{"formula": "W", "case": "(110) surface, 11.3 Å thick", "xc": "DFT (LDA)", "electronic DOS in a window of about ±0.2 eV centered on the Fermi energy [states/eV per atom]": 0.736}
{"formula": "BiSn2Sr4SbP4", "sg": "Fmm2", "case": "Ba-for-Sr substitution (Ba(Sr)) (next to 5 P and 1 Sn), 1-in-8 replacement", "xc": "PET-OMat-S (machine-learned potential)", "substitution energy [eV]": 0.06}
{"formula": "Co4Al3Fe", "sg": "Im-3m", "xc": "PET-OMat-S (machine-learned potential)", "formation enthalpy [eV/atom]": -0.46}
{"formula": "RhAsI", "sg": "P3m1", "case": "2D form, 2-layer", "xc": "DFT (LDA)", "remark": "doubtful", "electron work function [eV]": 4.78}
{"formula": "MoW2S5Se", "case": "neutral S-site vacancy (V(S)) (site 3 of 5) in a sheet, supercell of 27 atoms", "xc": "DFT-r2SCAN", "remark": "doubtful", "ionization energy [eV]": 5.79}
{"formula": "cobalt iron nickel phosphide Co3FeNi2P4", "sg": "Pm", "xc": "DFT (LDA)", "remark": "doubtful: it includes the strain energy of another functional's geometry", "Co3Ni3P4–Co3Fe3P4 mixing energy (Pmm2 endmembers as reference) [meV per atom]": -35.06}
{"formula": "cadmium telluride CdTe", "case": "(110) surface, 9.4 Å thick", "xc": "revPBE+D3(BJ)", "ionization energy [eV]": 5.24, "lab value": "ionisation energy = 5.78 eV ((110) face)"}
{"formula": "Ni2Ti2GeSi", "sg": "Pmn2_1", "xc": "DFT-PBEsol", "cell volume per atom [A^3/atom]": 13.2}